Computed values

NbAs [I4_1md] by r2SCAN-L => calculated VBM–CBM gap 0.00 eV; vs measured: band gap 0 eV (metallic, no gap)